According to DFT (LDA), a sheet of GeTe (Ibam) (1 layer) (remark: doubtful: it includes the strain energy of another functional's geometry) has a formation energy per atom of 0.14 eV atom⁻¹.

According to DFT-PBEsol, the (100) surface plane of rutile hafnia (film thickness 12.0 Å) has an electron affinity χ of 3.64 eV. Experiment gives HfO2 (phase not stated) an electron affinity of 2.7 eV.

According to LDA (VWN), the (110) surface of Mo (Im-3m) (8.9 Å film) has an electronic density of states near the Fermi level (within about 0.2 eV) of 0.968 states/eV per atom.

According to DFT-PBEsol, a neutral missing Ir atom (VIr) in iridium dioxide (IrO2) (P4_2/mnm, No. 136) (supercell of 24 atoms, under oxygen-rich conditions) has a formation energy of 0.43 eV.

According to DFT-PBEsol, the (110) surface plane of CuScSe2 (I-42d, No. 122) (film thickness 4.0 Å) has an electron affinity χ of 3.75 eV.

At the DFT-PBE level, KTl2Bi (Fm-3m) shows a volume per atom of 34.2 A^3/atom.

At the MACE-MPA-0 (machine-learned potential) level, NiAgAl3 (P3m1, No. 156) shows a volume per atom of 15.7 A^3/atom.

According to DFT-PBEsol, an isolated sheet of CrNbSe4 has a lattice parameter a of 3.416 Å, a b of 5.788 Å, a mean nearest-neighbour (NN) spacing of 2.491 Å, an out-of-plane distance between the outermost atoms of 3.261 Å and an average distance between Se and its 3 nearest neighbours of 2.524 Å.

At the DFT-PBEsol level, a Cl dopant on a S site (ClS) in K2As2SnS6 (P-3, No. 147) (doped with 5.56% chlorine) shows a calculated largest Eg near the Fermi energy of 0.892 eV and a calculated HOMO-LUMO gap of 0.000 eV. Measurements on K2As2SnS6 (P-3) find an optical gap of 1.89 eV (at an unstated temperature, by diffuse reflectance, on a powder).

At the DFT-PBEsol level, Sc2InGaO6 (R3, No. 146) (remark: doubtful) shows a harmonic average of the effective mass of holes over crystal directions of 1.469 m_e.

According to DFT (r2SCAN), ZrTiSi4 (P2/c, No. 13) has a volume per atom of 15.3 A^3/atom.

At the DFT (r2SCAN) level, RbAuI3 (C2/m) shows a lattice parameter a of 13.51 Å, a b of 7.998 Å, a c-axis lattice parameter of 8.841 Å, a ρ_calc of 5.222 g/cm^3, a mean nearest-neighbour (NN) spacing of 2.864 Å and an interaxial angle β in the conventional cell of 118.0 degrees. Experiment gives it a = 13.447, b = 7.873, c = 8.767 Å (single crystal, 200 K, single-crystal X-ray diffraction, on the paper's own axes).